* Mg2SiO4 (space group P-3m1): r²SCAN average volume per atom 10.4 Å^3/atom; vs experiment: Mg2SiO4 (Pnma): volume 10.37 Å³/atom (diffraction)
* triclinic copper metavanadate (space group P-1): r2SCAN+U (remark: the magnetic order is undecided) magnetic moment 0.11 μB per atom
* tetragonal NaLiS (001) (space group P4/nmm): r²SCAN surface energy 0.34 J m⁻²
* Rb2Li2SiO4 (space group P-1), (100) surface: r²SCAN surface energy 0.48 J m⁻²
* K2NiF4-type Sr2MnO4: PBEsol+DMFT at 600 K magnetic-ion PDOS normalized to the total DOS at the poorer DMFT gap edge (0 when the gap is absent or determined by a wide band) 59 %, mean long-time local moment on manganese in dynamical mean-field theory 2.94 μ_B
* Ag2ZnGeTe4 (space group I-4): HSE06+D3 magnetic moment 0.00 μB per atom
* monoclinic Ba3Sn4P6 (space group P2_1/m): r²SCAN high-frequency dielectric constant ε∞ (r2SCAN) 9.34
* orthorhombic MoNiSi (space group Pnma): r²SCAN bulk elastic modulus 248 GPa
* monoclinic rubidium iron pyrophosphate (space group P2_1/c): derived from the RPA on the spins' coupling (on r2SCAN+U's orbitals) RPA stabilisation of the most favourable antiparallel state with respect to the ferromagnet 6 meV per magnetic atom
* Cu2SiSeS2 (space group Imm2): HSE calculated direct band gap 1.34 eV
* Mg30NbVO32 (space group P4/mmm): r2SCAN+U shear elastic modulus 128 GPa, E 305 GPa
* D011 nickel trialuminide (121), without spin polarization: r²SCAN work function φ 4.18 eV
* KNi4Sb12 (space group Im-3): r²SCAN calculated bandgap energy 0.00 eV
* triclinic CuNbO3F (space group P-1): r2SCAN+U theoretical density 4.95 g/cm3, energy relative to competing phases 13 meV per atom
* fluorite-type strontium chloride: r²SCAN bulk elastic modulus 38 GPa; vs experiment: bulk modulus 32.83 GPa (fluorite, 300 K, isothermal, from single-crystal constants, pulse ultrasonic elastic constants)
* triclinic SrCaAl2Si2N6 (space group P1): diffusion Monte Carlo on cohesion (with LDA's fixed nodes, against r2SCAN) DMC correction to E_coh -0.06 eV atom⁻¹